Ca1 Cl8 Mg1 Sr2 in Cmmm | HSE06 | volume per atom: 29.3 Å³ per atom
ZrPtS4 in P2/m | r²SCAN+D3(BJ) | orientationally averaged effective hole mass (harmonic average): 0.645 m_0
Ni7Ge in Fm-3m | PBEsol | average DOS within approximately ±0.2 eV of the Fermi level: 1.295 states/eV per atom | spin polarization ratio near the Fermi energy: -64.94 % | maximum spin magnetic moment on a single atom: 0.610 μB
Al1 As2 In7 Sb6 in Pm | PET-MAD-S 1.6 (machine-learned potential) | bulk modulus K: 47 GPa
Co1 Ga2 Ir1 in P4/mmm | WC | average DOS within approximately ±0.2 eV of the Fermi level: 0.409 states/eV per atom | average v<sub>F</sub>: 3.737 10⁵ m/s | spin polarization ratio near the Fermi energy: 14.73 % | maximum spin magnetic moment on a single atom: 0.348 μB
Hf3TiSe8 in R-3m | r²SCAN+D3(BJ) | bulk modulus K: 35 GPa
Xe in Im-3m | rVV10 | absorption edge at α = 10 μm⁻¹: 6.533 eV | optical reflectivity at a wavelength of 589 nm: 6.668 % | real part of the complex refractive index at 589 nm: 1.696 | k at 589 nm: 0.000 | real part of the complex refractive index at 193 nm: 2.176 | k at 193 nm: 0.139; vs expt.: Xe (solid, Fm-3m): refractive index 1.49 (at 488 nm, 60 K)
Be3 Cd1 Hg3 S7 in R3m, uniaxial ε_[0001] = +1%, ε<sub>⊥</sub> = 0 | r²SCAN | orientationally averaged effective hole mass (harmonic average): 0.348 m_0 | E<sub>strained</sub> − E<sub>unstrained</sub>: 0.991 meV atom⁻¹ | σ<sub>uniaxial</sub> (tensile > 0): 1.642 GPa
C<sub>10</sub>H<sub>4</sub>Cl<sub>5</sub>NO<sub>2</sub>S in P-1 | r²SCAN+rVV10 (remark: doubtful) | electron band mass: 5.72 m_0
Co1 Mo2 in I4/mcm | SevenNet-0 (machine-learned potential) | modulus of rigidity (Hill average): 37.00 GPa | Young's modulus (Voigt–Reuss–Hill average): 105.3 GPa | elastic modulus C<sub>11</sub>: 308.4 GPa | elastic modulus C<sub>12</sub>: 230.2 GPa | elastic modulus C<sub>13</sub>: 186.6 GPa | elastic modulus C<sub>33</sub>: 267.4 GPa
F6 K1 Mn1 Rb1 in F-43m, all spins aligned parallel | Hartree-Fock | maximum spin magnetic moment on a single atom: 3.189 μB
Cu1 N1 O1 Th1 in P4/nmm | sX-LDA | absorption edge at α = 10 μm⁻¹: 3.249 eV | optical reflectivity at a wavelength of 589 nm: 25.97 % | real part of the complex refractive index at 589 nm: 3.055 | k at 589 nm: 0.254 | real part of the complex refractive index at 193 nm: 2.990 | k at 193 nm: 1.762
Ga1 Mn1 Sn1 in I4/mmm, magnetic moments reversed on every other (100) plane | PBEsol | volume per atom: 17.5 Å³ per atom
C5H3BrN2Se2 in P1, at 4 GPa | HSE06+D3 | density: 3.355 g/cm³ | average nearest-neighbor distance: 1.346 Å | average first-shell bond length around the Se site: 1.860 Å
Bi1 La4 S7 in P-4m2 | r²SCAN | unit cell dimension a: 4.113 Å | lattice constant c: 17.19 Å | density: 5.646 g/cm³ | average nearest-neighbor distance: 2.909 Å | distance from bismuth to the closest atom in its first coordination shell: 2.909 Å | d<sub>max</sub> from Bi to its first coordination shell: 2.909 Å
Ca2 Cd1 O3 in P-3m1, at the lattice parameters of Ca<sub>2</sub>MgO<sub>3</sub> | LDA | electron band mass: 0.42 m_0
Ga3Al4N3As4 in Imm2 | MACE-MPA-0 (machine-learned potential) (remark: doubtful: it relaxed to a cell whose proportions differ from the given one's by over 8%) | modulus of rigidity (Hill average): 29.06 GPa | Young's modulus (Voigt–Reuss–Hill average): 77.95 GPa | polycrystalline Poisson's ratio ν (Hill average): 0.341 | empirical-model Hv: 4.389 GPa | polycrystalline P-wave velocity: 5.137 km/s | transverse acoustic velocity v<sub>T</sub> in polycrystalline form: 2.523 km/s
GeMg4O5 in I4/mmm, at 5 GPa | r²SCAN | real part of the complex refractive index at 589 nm: 2.145 | real part of the complex refractive index at 193 nm: 2.168 | k at 193 nm: 0.438
Cr3Si-type V<sub>3</sub>Pt, at a pressure of 3 GPa | r²SCAN | average DOS within approximately ±0.2 eV of the Fermi level: 1.358 states/eV per atom
C<sub>5</sub>H<sub>10</sub>N<sub>2</sub>NiO<sub>8</sub> in P-1 | rVV10 | frequency of the lowest Γ-point optical mode (negative values denote imaginary frequencies): 48.38 cm⁻¹
SrZrO3 in Pnma, -1.2% uniaxial strain along [100] | CAM-B3LYP | volume per atom: 13.8 Å³ per atom; vs expt.: unstrained SrZrO3 (Pnma): volume 13.79 Å³/atom (diffraction)
Ag2 Mg1 Se4 Te1 in Imma, Imma-type order, 62% pairs of dissimilar atoms | r²SCAN | average DOS within approximately ±0.4 eV of the Fermi level: 0.391 states/eV per atom | E − E(Imma order, 46% unlike pairs): 10.79 meV atom⁻¹
V2Al in I4/mcm | r²SCAN (remark: doubtful; without LO-TO splitting) | highest-frequency Γ mode without LO–TO splitting: 539 cm⁻¹
B1 Ta2 in I4/mcm | WC | average DOS within approximately ±0.2 eV of the Fermi level: 0.479 states/eV per atom
GaAl4N5 in I-4, +3% uniaxial strain along [110], other dimensions held | PBEsol | ε(0): 9.2
Co11 Hf9 in I4/m | PBEsol | computed band gap: 0.00 eV
theta-TaN in P-6m2, applied [1-100]–[11-20] shear of +6.75% | SG4 | average DOS within approximately ±0.2 eV of the Fermi level: 0.036 states/eV per atom | E<sub>strained</sub> − E<sub>unstrained</sub>: 36.22 meV atom⁻¹ | τ<sub>shear</sub>: 16.40 GPa
C<sub>3</sub>H<sub>6</sub>N<sub>6</sub>O<sub>5</sub> in P2<sub>1</sub>/c, at a pressure of 3 GPa | rVV10 | frequency of the lowest Γ-point optical mode (negative values denote imaginary frequencies): 43.80 cm⁻¹
Al5 P4 Sb1 in R3m, +0.75% uniaxial strain parallel to [0001] | HSE03 | computed band gap: 0.37 eV
Ag5 Ta1 in P-62m | PBEsol | E<sub>form</sub>: 0.24 eV atom⁻¹
Sr in Im-3m, (111)-plane biaxial strain: +0.75% | PBEsol | volume per atom: 51.8 Å³ per atom; vs expt.: unstrained Sr (Fm-3m): volume 56.32 Å³/atom (diffraction)
Ge2 Ir2 Ni1 in P4/mbm, at a pressure of 5 GPa | GAM | volume per atom: 14.0 Å³ per atom